We ran the learned potential PET-OMATPES, at its own relaxed structure and not DFT's on MoMn$_{5}$FeB$_{2}$ (space group Pmmn, No. 59) and found that its equilibrium volume predicted by a machine-learned interatomic potential is 11.35 Å^3/atom, its E$_{f}$ (MLIP energies, MLIP-relaxed geometries) is -0.170 eV per atom and its energy relative to competing phases from a machine-learning potential at its own optimized geometries is 89 meV/atom. When NaV2F5 (space group Imm2) is calculated with r2SCAN+U, the calculated bandgap is 0.78 eV. We ran r2SCAN meta-GGA on Cs$_{2}$WO$_{4}$ (space group P-3m1, No. 164) and found that its net magnetic moment μ is 0.00 μ_B/atom. We ran r2SCAN meta-GGA on Rb2Pb2O3 (space group R-3m) and found that its r2SCAN-calculated ε$_{inf}$ is 4.45. We ran r2SCAN meta-GGA on Ba4Hf3S10 (space group I4/mmm) and found that its average volume per atom is 26.0 Å^3/atom. When CoTeO3 (space group Pnma) is calculated with r2SCAN+U+rVV10, the average volume per atom is 12.0 Å^3/atom. When Li$_{2}$YScO$_{4}$ (space group Pmc2$_{1}$, No. 26) is calculated with HSE06 hybrid DFT, the calculated bandgap is 6.06 eV. We ran r2SCAN meta-GGA on Hg$_{3}$MnSe$_{4}$ (space group P-43m, No. 215) and found that its enthalpy of formation is -0.42 eV per atom. We ran r2SCAN meta-GGA on Co5(PO4)3 (space group P1) and found that its calculated bandgap is 0.00 eV. When Hf$_{4}$CdIn$_{2}$ (space group Cmmm, No. 65) is calculated with r2SCAN meta-GGA, the enthalpy of formation is -0.16 eV per atom. We ran HSE06 hybrid DFT on NaAgF$_{3}$ (space group Cc, No. 9) and found that its net magnetic moment μ is 0.00 μ_B/atom. We ran r2SCAN meta-GGA on Sc$_{2}$CoC$_{3}$ (space group Amm2, No. 38) and found that its density ρ is 4.70 g/cm³, its E$_{hull}$ (compound itself excluded from the hull) is 13 meV/atom, its cohesive energy is 6.40 eV per atom and its N(E$_{F}$) is 0.23 per eV per atom. We ran HSE06 hybrid DFT on Ba$_{2}$ZnF$_{6}$ (space group Fm-3m, No. 225) and found that its enthalpy of formation is -3.44 eV per atom. When Bi2SiO5 (space group Cmc21) is calculated with r2SCAN meta-GGA, the enthalpy of formation is -1.99 eV per atom. We ran r2SCAN meta-GGA on CuO (space group I4$_{1}$/acd, No. 142) and found that its maximum on-site magnetic moment is 0.57 Bohr magnetons, its saturation magnetic polarisation J$_{s}$ is 0.00 T and its E(lowest non-FM order) − E(FM) is -99.8 meV per magnetic atom. When CuO (C2/c) is measured, the ordered moment is 0.6 μB (for Cu, approximate). We ran r2SCAN+U on FePdF$_{5}$ (space group C2/m, No. 12) and found that its average volume per atom is 15.3 Å^3/atom. We ran r2SCAN+rVV10 on Na$_{3}$Mn$_{3}$BiP$_{2}$ (space group P4/nmm, No. 129) and found that its enthalpy of formation is -0.55 eV per atom. When AgBiSCl$_{2}$ (space group Cmcm, No. 63) is calculated with r2SCAN+rVV10, the net magnetic moment μ is 0.00 μ_B/atom. When CrTiO3 (space group P2/m) is calculated with r2SCAN+U, the net magnetic moment μ is 0.00 μ_B/atom. We ran r2SCAN+rVV10 on BaBeSi (space group P63/mmc) and found that its B$_{0}$ is 51 GPa. When NaMg2PCl2 (space group P-3m1) is calculated with r2SCAN+rVV10, the average volume per atom is 23.1 Å^3/atom. We ran r2SCAN meta-GGA on SrPtSn (space group Pnma, No. 62) and found that its average volume per atom is 24.4 Å^3/atom. In the lab, it shows a volume of 23.97 Å³/atom (diffraction). We ran r2SCAN meta-GGA on Ra$_{2}$MnCl$_{6}$ (space group R-3, No. 148) and found that its net magnetic moment μ is 0.00 μ_B/atom. We ran r2SCAN+U on MnFe$_{2}$O$_{4}$ (space group I-42m, No. 121) and found that its density ρ is 3.95 g/cm³. Measurements on MnFe2O4 (spinel, Fd-3m) find a density of 5 g/cm³ (X-ray density).